How well do first-principles methods describe NdZn11 (I41/amd)?

Volume. Experiment gives 16.07 Å³/atom (diffraction). Calculations give 15.5 Å³/atom with r2SCAN.